Simulation summary

crystal  space group  case  method  remark  theoretical minimum direct band gap [eV]  experiment
Cl4H2Sn2  No. 14  -  DD-RSH-CAM  -  5.815  -
orthorhombic-I zirconia  -  +1.6% biaxial strain in the (001) plane  HSE06  -  5.412  unstrained ZrO2 (monoclinic, P21/c): smallest direct gap 5.3 eV (electron energy loss spectroscopy)
Ca2SbH  P4/nmm  -  PBE0  -  2.507  -
F2O6ScSe2Y  No. 6  -  RS-DDH  -  6.513  -
tetracyanoethylene  No. 14  -  LDA  -  2.063  -
CSi5  No. 21  +3% biaxial strain in the (010) plane  HSE06  -  0.570  -
C20H8N2S4  No. 4  at 6 GPa  r²SCAN+D3(BJ)  -  1.623  -
selenium dioxide  No. 19  at 3 GPa  LAK  -  4.189  -
FePb2C6N6  P-3  -  r²SCAN  -  3.780  -
magnesium zinc mercury arsenide Mg4ZnHgAs4  No. 156  -4.5% uniaxial strain along [0001], other dimensions held  TASK  -  1.128  -
Ge2N2O  No. 36  -1% uniaxial strain along [010]  PBE0@PBE  -  5.190  -
scandium gallium aluminum oxide ScGaAl2O6  No. 164  -1.5% uniaxial strain along [0001]  PBEsol  -  3.388  -
oxygen  No. 63  -  DD-RSH-CAM  -  2.519  -
C7H9N  No. 43  at 0.5 GPa  DD-r²SCANH  -  7.073  -
BrH3Yb2  No. 164  -  WC  doubtful: the gap is so narrow that the bands may be crossed or inverted  0.436  -
Li2PbSnS2Se2  P2  +1.5% biaxial strain in the (001) plane  TASK  -  3.102  -
strontium hafnate  No. 194  -  mBJ  -  5.222  SrHfO3 (Pnma): band gap 6.1 eV (film, spectroscopic ellipsometry)
BrF2NaSn  No. 11  -  LDA  -  3.165  -
In3AlP4  Cm  -  HSE06@PBE  -  1.868  In3AlP4 (alloy, P63mc): band gap 2.05 eV (nanostructure, 300 K, cathodoluminescence)
Mg2SnCdS4  C2/m  -  B3LYP  -  3.046  -
chalcopyrite silver aluminum telluride  -  -  PBEsol  -  1.087  band gap 2.35 eV
barium strontium calcium oxide BaSrCa4O6  No. 12  -  GW (G0W0 from HSE06)  -  5.362  -
C2H6Hg  P21/c  -  HSE06+D3  -  5.337  -
copper silver molybdenum telluride CuAg3Mo2Te8  No. 22  +2% biaxial strain in the (010) plane  GW (G0W0 from r²SCAN)  -  1.032  -